Computed values

1. GaTeCl, sheet: LDA ionization energy 6.51 eV
2. SbNbO4 (Pnna): MACE-MPA-0 (machine-learned potential) volume 14.6 Å³/atom; vs experiment: SbNbO4 (Pna21): volume 13.47 Å³/atom (diffraction)
3. Cu2Ni2Co (R3m, No. 160): EAM (force field) (remark: without LO-TO splitting) top optical phonon 300 cm-1
4. WO3 (tungsten trioxide) (P-42_1m, No. 113), (001) in-plane biaxial strain of +2.4%: HSE06@PBE calculated smallest direct gap 3.327 eV; vs experiment: unstrained WO3 (P21/c): smallest direct gap 3.5 eV (direct optical gap, photoelectrochemical)
5. Y2ScInN4 (R3m): r2SCAN hole mass (harmonic mean over directions) 0.445 m_e
6. zinc-blende gallium nitride: PBEsol mean electron mass 0.16 m_e; vs experiment: electron mass 0.15 m_e (zincblende)
7. Cu2CoTi (Pmmm, No. 47), uniaxially strained by +0.75% along [100]: PBE longest distance from Co to its first shell of neighbours 2.635 Å, mean transverse strain -0.234 %
8. GaIn5N3As3 (Cm, No. 8): PBEsol energy of formation -0.01 eV/atom
9. Ni3Co6CrV2 (R-3m, No. 166): PBE lattice constant a 5.008 Å, lattice constant c 18.13 Å
10. MnKSiO4 (P1, No. 1): PBE+U energy of formation -2.52 eV/atom
11. Ge9Sn (R3m): PET-MAD-S 1.6 (machine-learned potential) bulk modulus 57 GPa
12. ZnMgO2 (P3m1, No. 156), uniaxially strained by +2% along [0001]: rigid-ion Morse (force field) volume 11.9 Å³/atom